{"formula": "ZrBe2C2", "sg": "P-3m1", "xc": "r2SCAN", "volume [Å³/atom]": 9.4}
{"formula": "KHI2", "sg": "R-3m", "xc": "r2SCANh, of the electrons alone, at long wavelengths", "birefringence": 0.366, "refractive index": 1.617}
{"formula": "MgAl2S4", "sg": "I-4", "xc": "r2SCAN", "electronic permittivity by r2SCAN": 4.18}
{"formula": "copper diselenide (CuSe2)", "sg": "Pa-3", "xc": "linear response in r2SCAN", "electron-phonon coupling λ": 0.61}
{"formula": "hexagonal molybdenum ditelluride", "xc": "vdW-DF3-opt2", "volume [Å³/atom]": 25.2, "experimental value": "volume = 24.96 Å³/atom (diffraction)"}
{"formula": "Sc3In3Te4I4", "sg": "R3m", "xc": "r2SCAN+rVV10", "volume [Å³/atom]": 35.1}
{"formula": "Li5Zn2Ni3In5O15", "sg": "C2", "xc": "HSE06", "calculated band gap [eV]": 3.27}
{"formula": "Na2PdSn", "sg": "F-43m", "xc": "r2SCAN", "density [g/cm³]": 5.62, "energy above competing phases [meV/atom]": 90, "cohesive energy [eV/atom]": 2.63, "states at Fermi level [per eV per atom]": 0.43}
{"formula": "La2Se3O9", "sg": "P-1", "case": "temperature: 300", "xc": "Boltzmann equation in PET-MAD, on a structure that the potential relaxed and DFT didn't", "mean lattice thermal conductivity at 300 K by the Boltzmann equation in a learned potential [W/(m K)]": 1.27, "lattice thermal conductivity in its best direction at 300 K by the Boltzmann equation in a learned potential [W/(m K)]": 1.42, "lattice thermal conductivity in its worst direction at 300 K by the Boltzmann equation in a learned potential [W/(m K)]": 1.09, "ratio of the best direction's lattice thermal conductivity to the worst's at 300 K by the Boltzmann equation in a learned potential": 1.30, "mean lattice thermal conductivity with one isotope of each element at 300 K by the Boltzmann equation in a learned potential [W/(m K)]": 1.28, "mean width of the phonons, as a share of their frequency, at 300 K by the Boltzmann equation in a learned potential [%]": 3.70}
{"formula": "MnRh", "sg": "Pm-3m", "xc": "r2SCAN", "remark": "the magnetic order is undecided", "net magnetic moment [μB/atom]": 0.00}
{"formula": "alpha-PbO2-type tin dioxide", "sg": "Pbcn", "xc": "HSE06", "calculated least direct gap [eV]": 3.21, "calculated band gap with spin-orbit coupling [eV]": 3.22, "experimental value": "SnO2 (Pbcn): band gap = 3.74 eV (film, optical transmission)"}
{"formula": "WO3", "sg": "P63/m", "xc": "HSE06", "formation energy [eV/atom]": -2.00, "experimental value": "WO3 (P21/c): formation enthalpy = -200.84 kcal/mol, or -2.1773 eV/atom (298 K, yellow form)"}
{"formula": "WMoTeSe3", "sg": "Pmn2_1", "case": "temperature: 300", "xc": "derived from AMSET without the carriers' screening of phonons (r2SCAN's bands fitted to HSE06's, with spin-orbit coupling), and from the phonons' Boltzmann equation (r2SCAN+rVV10)", "peak figure of merit with electrons at 600 K for the lattice scaled from 300 K": 0.29}
{"formula": "Ag2Te3", "sg": "R-3m", "xc": "G₀W₀@r2SCAN", "inelastic mean free path of electrons at 5 eV by G0W0 [nm]": 2.1, "lifetime of holes at 2 eV by G0W0 [fs]": 4.4, "inelastic mean free path of holes at 2 eV by G0W0 [nm]": 3.4}
{"formula": "NiBe4Zn", "sg": "F-43m", "xc": "r2SCAN", "volume [Å³/atom]": 8.9}
{"formula": "Hf4Ru7As6", "sg": "P2_1/m", "xc": "Meep, on r2SCAN", "wire-grid extinction ratio at 365 nm [dB]": 35.5, "wire-grid transmittance at 365 nm [%]": 64}
{"formula": "Lu2NiB3C3Bi", "sg": "R3", "xc": "HSE06", "calculated band gap [eV]": 0.40}
{"formula": "Cs2WSe4", "sg": "Pnma", "case": "temperature: 300", "xc": "Boltzmann equation in r2SCAN+rVV10", "mean lattice thermal conductivity at 300 K by the Boltzmann equation in r2SCAN [W/(m K)]": 0.34, "lattice thermal conductivity in its worst direction at 300 K by the Boltzmann equation in r2SCAN [W/(m K)]": 0.28, "ratio of the best direction's lattice thermal conductivity to the worst's at 300 K by the Boltzmann equation in r2SCAN": 1.64, "mean width of the phonons, as a share of their frequency, in r2SCAN with dispersion forces at 300 K [%]": 4.9, "share of the lattice thermal conductivity that is tunnelling between modes in r2SCAN with dispersion forces at 300 K [%]": 27}
{"formula": "rutile-type rhodium dioxide", "xc": "r2SCAN", "remark": "the magnetic order is undecided", "largest atomic moment [μB]": 0.33, "magnetisation [T]": 0.27, "size of the spin polarisation at Fermi level [%]": 22, "lead of parallel spins over the best other order [meV per magnetic atom]": 1}
{"formula": "PbMoO4", "sg": "I41/amd", "case": "(310) surface", "xc": "r2SCAN", "surface energy [J/m2]": 0.29}
{"formula": "LiYB4", "sg": "Cmmm", "xc": "r2SCAN", "volume [Å³/atom]": 10.2}
{"formula": "TlAg2RhO4", "sg": "P-31m", "xc": "HSE06", "calculated band gap [eV]": 1.30}
{"formula": "ZnSi3P2", "sg": "I-4m2", "xc": "HSE06 with spin-orbit coupling where it matters, over all directions", "mean electron effective mass [m_e]": 0.30}
{"formula": "HfTa2N", "sg": "Immm", "case": "(101)-oriented surface", "xc": "r2SCAN+rVV10", "work function [eV]": 3.64}
{"formula": "Ga2SnTe", "sg": "I-42d", "xc": "r2SCAN+rVV10", "shear modulus [GPa]": 27, "Young's modulus [GPa]": 67}
{"formula": "zincblende GeSi", "sg": "F-43m", "xc": "HSEsol", "electronic permittivity": 12.36, "lowest optical vibration at Γ [cm⁻¹]": 428, "highest vibration at Γ, with the longitudinal shift [cm⁻¹]": 428}
{"formula": "PtAu2Al6", "sg": "Immm", "case": "wavelength: 633, thickness: 10", "xc": "PBEsol", "redness a*": 34, "yellowness b*": 17, "chroma C*": 39, "share of sunlight that a flat surface absorbs [%]": 26, "transmittance of daylight through a film 10 nm thick [%]": 69, "width of the hyperbolic range of photon energy [eV]": 0.00}
{"formula": "AlSb", "sg": "F-43m", "xc": "HSE06+D3", "remark": "without LO-TO splitting", "highest zone-center phonon frequency [cm-1]": 334, "experimental value": "highest zone-centre phonon = 319 cm⁻¹ (infrared reststrahlen reflectivity)"}
{"formula": "Ag2HgZn2", "sg": "R-3m", "xc": "r2SCAN+rVV10", "net magnetic moment [μB/atom]": 0.00}
{"formula": "HfZrAs2", "sg": "R-3m", "xc": "r2SCAN", "net magnetic moment [μB/atom]": 0.00}
{"formula": "LiBeN", "sg": "P21/c", "xc": "HSE06", "calculated least direct gap [eV]": 4.02}
{"formula": "SiTeSe", "sg": "P2_1/c", "xc": "HSE06 with spin-orbit coupling", "excess of the least direct gap over the band gap by HSE06 with spin-orbit coupling [eV]": 0.16, "narrowing of HSE06's band gap by spin-orbit coupling [eV]": 0.11}